Computed values

Within r2SCAN+rVV10, hexagonal NaNbSe2 in P6_3/mmc, #194 is found to have a formation energy of -1.21 eV per atom.
Within optB86b-vdW, rhombohedral TlBiS2 in R-3m, #166 is found to have a density of 7.36 g/cm³ and an energy above competing phases of -33 meV/atom.
Within r2SCAN+U, monoclinic NiMn2TcO6 in P2_1/c, #14 is found to have a net magnetic moment of 0.90 μB per atom.
orthorhombic Cs2SrICl3 in Pbcm, #57 was studied in r2SCAN+rVV10, where its net magnetic moment equals 0.00 μB per atom.
Within PBEsol, cubic LaYNi4 in F-43m, #216 is found to have a volume of 15.3 Å³ per atom.
Within the Hubbard-I limit (on PBEsol, with multiplets scaled to measurement), monoclinic PrSeS in P2_1/c, #14 is found to have a f ion's valence in the Hubbard-I limit of 3 and an energy to bring an electron from the filled bands into the f shell, in the Hubbard-I limit of 3.5 eV.
tetragonal ScMgPt2 in P4/mmm, #123 was studied in r²SCAN, where its volume equals 16.6 Å³ per atom.
Measurements on Pb2CrO5 (C2/m) find a band gap of 2.4 eV (film, spectral photoconductivity). phoenicochroite (Pb2CrO5) was studied in HSE06, where its calculated band gap equals 2.65 eV.
orthorhombic Gd4N2S3 in Pnnm, #58 was studied in PBE, where its net magnetic moment equals 0.00 μB per atom.
Zr2Cr3Si3H in P4/nmm was studied in r²SCAN, where its net magnetic moment equals 0.00 μB per atom.
hexagonal Be2OF2 in P-6m2, #187 was studied in r²SCAN, where its calculated band gap equals 8.57 eV.
VFeCo2 in P4/mmm was studied in r²SCAN, where its formation energy equals -0.17 eV per atom.
Cu2PdI4 in I4/m was studied in r2SCAN+rVV10, where its calculated least direct gap equals 0.86 eV.
Within r²SCAN, monoclinic LiSr3MgAs3 in Pm, #6 is found to have a volume of 27.3 Å³ per atom.
Within r²SCAN, orthorhombic Tl2Pd3S4 in Fddd, #70 is found to have a net magnetic moment of 0.00 μB per atom.
MnBeAs in Pnma was studied in r2SCAN+rVV10, where its volume equals 13.6 Å³ per atom.